Computed values

[r2SCANh] Mg3ZnSTe3 in R3m: onset of strong absorption (10 per μm) = 3.855 eV, reflectance at 589 nm = 17.48 %, refractive index at 589 nm = 2.437, extinction coefficient at 589 nm = 0.000, refractive index at 193 nm = 2.022, extinction coefficient at 193 nm = 2.100
[GGA-PBEsol] PbSr₅S₆ in P3̄1m (remark: doubtful): mean electron effective mass = 0.82 m_e
[HSE] rock salt zinc telluride in Fm3̄m: density of states within about 0.2 eV of the Fermi level = 0.376 states/eV per atom, mean Fermi velocity = 6.521 10⁵ m/s
[GGA-PBEsol] MoTa₂Cd in P4/mmm, in the CdZr₂Mo lattice (remark: doubtful): mean Fermi velocity = 2.587 10⁵ m/s
[HSE] Al₂BAs₃ in Imm2: calculated smallest direct gap = 1.750 eV
[GGA-PBEsol] CoAg4Cu5 in P3m1: formation energy = 0.16 eV/atom
[rVV10] GeH3BCl5PSi in P21/m, at 1 GPa: volume = 21.3 Å³/atom
[HSE] Al₄CuIr₅ in P4/mmm: density of states within about 0.2 eV of the Fermi level = 0.154 states/eV per atom
[rVV10] tetrabromosilane (SiBr₄) in C2/c, under 8 GPa pressure: volume = 24.2 Å³/atom; vs lab value: SiBr4 (P21/c) at ambient pressure: volume = 33.91 Å³/atom (147 K, diffraction)
[GGA-PBEsol] L12 Pd₃Fe, magnetic ordering: ferromagnetic: volume = 14.0 Å³/atom
[rev-vdW-DF2] In4SeS3 in Cm: mean electron effective mass = 0.10 m_e
[mBJ] Nb₂SrBa₃O₉ in P3̄m1, sheared by +2.25% between the [0001] and [112̄0] axes: calculated band gap = 3.81 eV
[WC] Al₂GeSe in I4̄2d, under 4 GPa pressure: volume = 22.4 Å³/atom
[MS-PBEl] AlPd₃Mn₂ in P4mm, spin-unpolarized: density of states within about 0.4 eV of the Fermi level = 1.237 states/eV per atom
[GGA-PBEsol] ScLaOSe₂ in P4/nmm, in the LaInOSe₂ lattice: calculated band gap = 0.00 eV
[LDA] potassium lanthanum sulfide (KLaS₂) in R3̄m: mean electron effective mass = 0.66 m_e